MACE-MPA-0 (machine-learned potential) predicts that Lu3Sb2S [P-3m1] (remark: without LO-TO splitting) has a top zone-centre optical mode of 211 cm^-1. PET-OMAD-S+D3(BJ) (machine-learned potential) gives β-indium monoselenide (+0.5% strain applied along the [112̄0] axis) (remark: without LO-TO splitting) a top zone-centre optical mode of 229 cm^-1. As measured, unstrained InSe (P63/mmc) has a highest zone-centre phonon of 226.7 cm⁻¹ (single crystal, Raman). optPBE-vdW gives orthorhombic lithium hydrosulfide [Ama2] (remark: without LO-TO splitting) a top zone-centre optical mode of 2568 cm^-1. PBEsol gives trigonal InGaAl₂Sb₄ [P3m1] (remark: without LO-TO splitting) a top zone-centre optical mode of 316 cm^-1.